First-principles data

NiAs-type MoN, under uniaxial strain of +1.5% in the [1-100] direction; MACE-MPA-0 (machine-learned potential); volume: 10.0 Å³ per atom; vs measured: unstrained MoN (P63mc): volume 10.01 Å³/atom (diffraction)
monoclinic Cu2SnS3; DFT (PBEsol); volume: 19.6 Å³ per atom; vs measured: volume 20.06 Å³/atom (293 K, diffraction)
TiCoGa5 (P4/mmm); CHGNet 0.3.0 (machine-learned potential); volume: 15.5 Å³ per atom
vacancy-ordered double perovskite Cs2PbCl6 (Fm-3m); DFT (PBE); volume: 35.3 Å³ per atom; vs measured: volume 31.57 Å³/atom (diffraction)
CsSnClI2 (Pmmm); DFT (PBEsol); volume: 40.6 Å³ per atom
CdZn2O3 (P3m1); DFT (PBEsol); volume: 13.2 Å³ per atom
TiGe (P4/nmm); DFT (PBEsol); volume: 15.9 Å³ per atom
chalcopyrite CuAlTe2, under uniaxial strain of +1.2% in the [110] direction; DFT (PBE); volume: 28.2 Å³ per atom
2H-WSSe; PET-OMAD-S+D3(BJ) (machine-learned potential); volume: 17.6 Å³ per atom
InBN2 (R3m); PW91; volume: 10.9 Å³ per atom
2H-WSe2, +2.4% (0001) biaxial strain; DFT-LDA; volume: 20.2 Å³ per atom; vs measured: unstrained WSe2 (P63/mmc): volume 20.15 Å³/atom (diffraction)
NbMoSe3Te (P3m1); DFT-LDA; volume: 21.0 Å³ per atom